Task: estimate the DFT-PBEsol result for orthorhombic SnAsGe$_{2}$ in Pmm2, orthorhombic.
Answer: E$_{f}$ 0.13 eV atom⁻¹

Task: estimate the RPBE result for In2GaSb3 in P3m1 (remark: doubtful).
Answer: D(E) averaged from about 0.2 eV below to about 0.2 eV above E$_{F}$ 0.022 states/eV per atom

Q: What does DFT-PBEsol give for orthorhombic InAlAsP in Pmm2, orthorhombic (remark: doubtful)?
A: The electron effective mass is 0.10 m0.

Task: estimate the DFT-PBE result for rhombohedral MoRe$_{3}$S$_{4}$Te$_{4}$ in R3m, rhombohedral (+3% (0001) biaxial strain).
Answer: lattice parameter a 7.386 angstrom, unit cell dimension c 17.50 angstrom, ρ$_{calc}$ 7.794 g/cm³, nearest-neighbor distance averaged over all atoms 2.523 angstrom, smallest first-neighbour distance of sulfur 2.350 angstrom and largest S–ligand distance in the first coordination shell 2.361 angstrom

Q: What does BLYP give for orthorhombic intermetallic YBi$_{2}$ in Cmcm, orthorhombic?
A: The computed bandgap is 0.00 eV.

Q: What does DFT-PBE give for VTiCoSi2 in I-4m2?
A: The D(E) averaged from about 0.2 eV below to about 0.2 eV above E$_{F}$ is 1.082 states/eV per atom, the degree of spin polarisation around E$_{F}$ is 32.12 % and the largest single-site spin moment (m$_{max}$) is 1.239 Bohr magnetons.

Task: estimate the SevenNet-l3i5+D3(BJ) (machine-learned potential) result for Al5P2As2Sb in Imm2.
Answer: E$_{f}$ -0.40 eV atom⁻¹

Task: estimate the GW (G0W0 from PBE) result for trigonal Mo$_{2}$SeTe$_{3}$ in P3m1, trigonal (remark: doubtful).
Answer: computed bandgap 0.94 eV

Task: estimate the DFT-PBEsol result for rhombohedral indium aluminum phosphide (InAl$_{4}$P$_{5}$) in R3m, rhombohedral (uniaxial [0001] strain of -2%).
Answer: V/N 21.4 Å3/atom

Task: estimate the DFT-PBE result for tetragonal praseodymium nickel carbide (PrNi$_{4}$C$_{4}$) in P4$_{2}$/n, tetragonal.
Answer: lattice parameter a 7.163 angstrom and unit cell dimension c 3.727 angstrom

Task: estimate the PET-OMat-S (machine-learned potential) result for tetragonal InAl$_{2}$NP$_{2}$ in I$\bar{4}$m2, tetragonal.
Answer: E$_{f}$ -0.48 eV atom⁻¹

Q: What does GFN1-xTB (tight binding) give for fluorite-type CoSi$_{2}$ (-4.5% biaxial (001) strain at constant perpendicular cell length) (remark: without LO-TO splitting)?
A: The maximum zone-center phonon frequency (no LO-TO splitting) is 437 cm-1.

Q: What does DFT-PBEsol give for tetragonal intermetallic MoRu in P4/mmm, tetragonal?
A: The wavenumber of the lowest-lying optical phonon at the Brillouin zone centre (negative if imaginary) is 156.8 cm-1.

Q: What does DFT (LDA) give for GeO2 in Cc (+0.75% biaxial strain in the (001) plane)?
A: The electron effective mass is 0.52 m0.

Q: What does revPBE give for trigonal Ge$_{2}$C in P3m1, trigonal?
A: The D(E) averaged from about 0.2 eV below to about 0.2 eV above E$_{F}$ is 0.225 states/eV per atom.

Task: estimate the DFT-PBE result for Ga3AlO6 in Cm.
Answer: direction-averaged hole mass m$_{h}$ (harmonic mean) 4.292 m0

Q: What does MACE-MPA-0 (machine-learned potential) give for trigonal indium aluminum phosphide (InAl$_{2}$P$_{3}$) in P3m1, trigonal (uniaxial [1$\bar{1}$00] strain of +2%)?
A: The energy relative to the unstrained structure is 2.996 meV/atom and the stress along the uniaxial loading direction (positive for tension) is 2.143 GPa.

Task: estimate the DFT-PBEsol result for a sheet of MgGeBr6.
Answer: ionization potential 7.09 eV

Task: estimate the PET-OMat-S (machine-learned potential) result for cubic manganese gallium oxide (MnGa$_{2}$O$_{4}$) in Fd$\bar{3}$m, cubic (remark: without LO-TO splitting).
Answer: maximum zone-center phonon frequency (no LO-TO splitting) 662 cm-1

Task: estimate the DFT (LDA) result for monoclinic LaTaO4 in P21/c (+0.5% uniaxial strain along [010]).
Answer: direction-averaged hole mass m$_{h}$ (harmonic mean) 1.800 m0, energy relative to the unstrained structure 0.184 meV/atom and stress along the uniaxial loading direction (positive for tension) 1.016 GPa

Task: estimate the DFT-PBE result for a nanosheet of WPCl (in-plane ε$_{xx}$ = ε$_{yy}$ = +1%) (remark: doubtful).
Answer: ionization potential 6.23 eV

In experiments on Mn3GaN (Pm-3m), the volume is 11.85 Å³/atom (diffraction).
Q: What does SevenNet-l3i5 (machine-learned potential) give for cubic manganese gallium nitride (Mn$_{3}$GaN) in Pm$\bar{3}$m, cubic?
A: The V/N is 10.8 Å3/atom.

Task: estimate the DFT (LDA) result for monoclinic Ga$_{2}$NAs in Pm, monoclinic.
Answer: D(E) averaged from about 0.4 eV below to about 0.4 eV above E$_{F}$ 0.095 states/eV per atom

Task: estimate the DFT-PBE result for rhombohedral chromium manganese iron germanide (CrMn$_{2}$Fe$_{3}$Ge$_{2}$) in R3m, rhombohedral.
Answer: V/N 11.8 Å3/atom